Compound  Symmetry  Case  Method  Result  experimental value
trigonal Si35C33O2  P3, no. 143  distant pair  OFR2  calculated largest gap near EF 1.632 eV  -
monoclinic Y3Sc3In2N8  Pm, no. 6  -  optB86b-vdW  calculated largest gap near EF 0.554 eV; calculated electronic gap between occupied and empty levels 0.554 eV  -
Cu3N  Pm-3m  -  HSEsol  calculated largest gap near EF 0.853 eV; calculated electronic gap between occupied and empty levels 0.853 eV  optical gap = 1.92 eV (anti-ReO3, UV-vis absorption)
RbNaMg2Bi2  P4mm  Be substituting for Mg, 1 in 8  PBEsol0  calculated largest gap near EF 1.172 eV; calculated electronic gap between occupied and empty levels 1.172 eV  -
Li2MgGeS4  I-4  Sb substituting for Ge, 1 in 5  r2SCANh  calculated largest gap near EF 1.870 eV; calculated electronic gap between occupied and empty levels 1.106 eV; total spin magnetic moment of the cell 1 Bohr magnetons; largest on-site spin moment 0.156 Bohr magnetons  -
cubic Cs2TlRhCl6  Fm-3m, no. 225  -  HSE06  calculated largest gap near EF 3.289 eV; calculated electronic gap between occupied and empty levels 3.289 eV  -
AgAlO2  Pna21  -  r2SCAN+D3(BJ)-ATM  calculated largest gap near EF 1.286 eV; calculated electronic gap between occupied and empty levels 1.286 eV  band gap = 2.95 eV (powder)
monoclinic HfTiGe2O8  Pm, no. 6  -  PBEsol  calculated largest gap near EF 1.815 eV; calculated electronic gap between occupied and empty levels 1.815 eV  -